Computed values

B8 magnesium telluride by SCAN+rVV10 -> calculated maximum bandgap in the neighbourhood of the Fermi energy 1.278 eV, calculated electronic gap between occupied and empty levels 1.278 eV [lab value: MgTe (F-43m): band gap 3.5 eV (quoted in the Experimental column of Table 1)]
SnInBr3 [R3c, no. 161], (11-20) surface, 15.9 Å film by DFT (PBEsol) -> conduction band minimum below the vacuum level 3.66 eV